When CuAs<sub>2</sub>F<sub>8</sub> (C2/m, #12) is calculated with r²SCAN+rVV10, the formation energy is -2.06 eV per atom.
When ScIrSb (F-43m, #216) is calculated with r2SCAN, the formation energy is -0.97 eV per atom.
When Y<sub>2</sub>RhGa<sub>3</sub> (P6<sub>3</sub>/mmc, #194) is calculated with r2SCAN, the formation energy is -0.80 eV per atom.
When Y<sub>4</sub>PdPS<sub>2</sub> (P2/m, #10) is calculated with r2SCAN, the formation energy is -1.78 eV per atom.
We ran r2SCAN on ScWB<sub>4</sub> (Immm, #71) and found that its formation energy is -0.67 eV per atom.
We ran r2SCAN on TiRhGa (P-62m) and found that its formation energy is -0.81 eV per atom.
We ran r2SCAN on ScPd (Pnma, #62) and found that its formation energy is -0.89 eV per atom. When ScPd (Pm-3m) is measured, the formation enthalpy is -178.6 kJ/mol (powder, direct synthesis calorimetry).
When SrLa<sub>3</sub>Zn<sub>2</sub> (P4/mmm, #123) is calculated with r2SCAN, the formation energy is -0.19 eV per atom.
When NaTlZnF<sub>6</sub> (P-31c, #163) is calculated with r2SCAN, the formation energy is -2.41 eV per atom.
We ran r2SCAN on Ba8Ni2Au (C2/m) and found that its formation energy is -0.07 eV per atom.
We ran r2SCAN on Ti4Ni2P3 (Amm2) and found that its formation energy is -1.13 eV per atom.
We ran r2SCAN on Ir<sub>2</sub>AuZn<sub>4</sub> (Cmmm, #65) and found that its formation energy is -0.28 eV per atom.